cubic BaZrO3 [Pm-3m], -2.4% uniaxial strain along [111] / GLLB-SC / orientationally averaged effective hole mass (harmonic average) 1.427 mₑ
monoclinic Ge₃TiO₈ [#12], on the lattice of Ge3SiO8 / DFT-PBE / conduction-band effective mass 1.32 mₑ
orthorhombic InGa₃N₃Sb [#25] / DFT-PBE / enthalpy of formation -0.07 eV/atom
cubic KInSn [#216] / PET-MAD-S 1.6 (machine-learned potential) / longitudinal sound velocity v_l (polycrystalline) 3.158 km/s / shear sound speed (polycrystalline) 1.752 km/s / Debye temperature (elastic) 180.1 K
gamma-MoC / PBE+rVV10L / D(E) averaged from about 0.2 eV below to about 0.2 eV above E_F 0.211 states/eV per atom / average electron speed at the Fermi level 5.636 10⁵ m/s
orthorhombic Sr₂OI₂ [#72] / HSE06@PBE / computed E_gap 4.40 eV
tetragonal Li₂TaAsO₆ [#83], on the lattice of Li2TaNbO6 / DFT-PBE / mean nearest-neighbour (NN) spacing 2.033 Å / average nearest-neighbor distance at the 6-coordinate As site 1.915 Å
rhombohedral Ta₂MoCo₉ [#160], +1.6% biaxial strain in the (0001) plane, other dimensions held / revPBE / D(E) averaged from about 0.4 eV below to about 0.4 eV above E_F 0.996 states/eV per atom
GeZnSSe [P-6m2], at 6 GPa / rev-vdW-DF2 / computed E_gap 0.00 eV
tetragonal MnP₄ [#139], started as I4/mmm / DFT-PBE (remark: not the ground state) / computed E_gap 0.00 eV; vs experiment: MnP4 (monoclinic 8-layer (8L), C2/c): band gap 0.28 eV (single crystal, thermal gap, twice the resistivity activation energy, resistivity vs temperature)
orthorhombic MgZn₂O₃ [#36], -0.8% uniaxial strain along [010] / GLLB-SC / computed minimum direct energy gap 3.282 eV; vs experiment: MgZn2O3 (alloy, P63mc): band gap 3.99 eV (film, optical transmission)
hexagonal GaN [#194] / r²SCAN+D3(BJ) (remark: doubtful: it includes the strain energy of another functional's geometry) / enthalpy of formation -0.12 eV/atom; vs experiment: GaN (P63mc): formation enthalpy -37.7 kcal/mol, or -0.817 eV/atom (standard heat of formation extracted from N2 equilibrium pressure curve, equilibrium N2 pressure)